[PBEsol] rhombohedral Li2NbOsN6 (space group #148): density ρ = 5.424 g/cc, average nearest-neighbour interatomic distance = 2.018 angstrom, unit cell dimension a = 5.318 angstrom, unit-cell parameter c = 14.29 angstrom, average of the 3 shortest interatomic distances from the N site = 2.099 angstrom
[r2SCAN] rhombohedral Nb2CGe (space group #166), on the lattice of Nb2CSi: density of electronic states g(E) within roughly 0.2 eV on either side of the Fermi level = 0.527 states/eV per atom, average band velocity magnitude at EF = 5.026 10⁵ m/s
[PBE] orthorhombic TiWAl2Ru2 (space group #44): volume = 15 Å³/atom
[CHGNet 0.3.0 (machine-learned potential)] cubic LuIn3 (space group #221): volume = 24 Å³/atom [measured: volume = 23.59 Å³/atom (diffraction)]
[PET-MAD-S 1.6 (machine-learned potential)] monoclinic Pb6SeTe5 (space group #10) (remark: without LO-TO splitting): highest phonon wavenumber at q = 0 (without LO–TO splitting) = 114 cm⁻¹
[PBEsol] cubic ZrAl2 (space group #227): volume = 17 Å³/atom
[PBEsol] hexagonal La2O3 (space group #164), +1.5% biaxial strain in the (0001) plane (remark: without LO-TO splitting): highest phonon wavenumber at q = 0 (without LO–TO splitting) = 435 cm⁻¹ [measured: unstrained La2O3 (P-3m1): highest zone-centre phonon = 408 cm⁻¹ (single crystal, Raman spectroscopy)]
[SevenNet-l3i5 (machine-learned potential)] tetragonal CaZrO3 (space group #99) (remark: without LO-TO splitting): highest phonon wavenumber at q = 0 (without LO–TO splitting) = 603 cm⁻¹
[LDA (VWN)] cubic TiRuCoNi (space group #216): density of electronic states g(E) within roughly 0.2 eV on either side of the Fermi level = 0.967 states/eV per atom, average band velocity magnitude at EF = 1.539 10⁵ m/s, spin polarization near EF = -50.24 %, highest spin moment of any atom = 1.732 μB
[PBE] rhombohedral ordered Ge0.3Si0.7 (space group #160), +1.6% biaxial strain in the (010) plane: theoretical minimum direct band gap = 0.707 eV
[PET-OMAD-S (machine-learned potential)] cubic LiZrPt2 (space group #225), at 2 GPa (remark: without LO-TO splitting): highest phonon wavenumber at q = 0 (without LO–TO splitting) = 383 cm⁻¹
[rigid-ion Morse (force field)] wurtzite ZnO (space group #186): volume = 12 Å³/atom [measured: volume = 11.90 Å³/atom (298 K, diffraction)]